crystal; symmetry; case; theory; remark; result; experiment
monoclinic CoAu5In4; Cm; -; DFT (PBEsol); -; "lattice constant a 13.49 Å; lattice constant b 4.391 Å; lattice constant c 8.014 Å; density 12.73 g/cm³; mean distance to the nearest neighbour 2.675 Å; β of the conventional cell 124.3 °"; -
tetragonal SmCoGa5; P4/mmm; -; DFT (PBEsol); not the ground state; "lattice constant a 4.191 Å; lattice constant c 6.776 Å"; a = 4.242, c = 6.856 Å (X-ray powder diffraction)
Rb4K2Fe2O5; Cm; Ni substituting for Fe (site 1 of 2), 1 in 4; r2SCAN meta-GGA; -; "lattice constant a 6.946 Å; lattice constant b 11.56 Å; lattice constant c 6.867 Å; mean distance from the doped site to its 3 nearest neighbours 1.835 Å; change in volume per atom -0.920 %"; -
CsCl-type RuSi; -; Cr_Ru, 1 in 16; r2SCAN meta-GGA; -; "lattice constant a 2.910 Å; mean distance from the doped site to its 8 nearest neighbours 2.450 Å; change in volume per atom -0.675 %"; -